Computed values

Formula  Symmetry  System  Method  V/N [Å³/atom]  measured
defect chalcopyrite Ga2HgSe4  -  -1% equibiaxial strain in (001)  PET-MAD-S 1.6 (machine-learned potential)  25.9  -
ordered Ta1.5Nb1.5Sn  No. 25  -  PET-OMat-S (machine-learned potential)  18.9  -
SbBiCl4I4  No. 47  -  PBE+D3(BJ)  33.0  -
ZnCaO2  No. 187  -  rigid-ion Morse (force field)  14.4  -
Cd3SeTe2  No. 156  -  PBE+D3(BJ)  33.0  -
ordered Tl2CTe0.5Se0.25S0.25  No. 160  -2% equibiaxial strain in (11-20)  PBEsol  24.4  -
ordered ZrS0.5Se1.5  No. 156  -  PBE+D3(BJ)  23.7  -
CuAgCo2  No. 10  +2.25% equibiaxial strain in (001)  PET-OMat-S (machine-learned potential)  13.3  -
ordered Ga1.5Al0.5NP  No. 8  under uniaxial strain of -2.4% in the [010] direction  r²SCAN  15.1  -
Al3Sc2YN6  No. 8  -  PBEsol  10.5  -
ZnSiS3  No. 161  -  PET-OMat-S (machine-learned potential)  17.3  -
calcite-type GaBO3  -  -2.4% equibiaxial strain in (0001)  r²SCAN  8.4  unstrained GaBO3 (R-3c): volume 8.53 Å³/atom (100 K, diffraction)
GePbC2  No. 160  -  PBEsol  17.3  -
Sn4Pt  No. 68  +1% equibiaxial strain in (001)  PBEsol  23.6  unstrained Sn4Pt (Ccce): volume 23.39 Å³/atom (diffraction)
MoSeTe  No. 187  -1.5% equibiaxial strain in (0001)  rVV10  23.3  -
Lu4PN3  No. 221  -  PET-MAD-S 1.6 (machine-learned potential)  15.3  -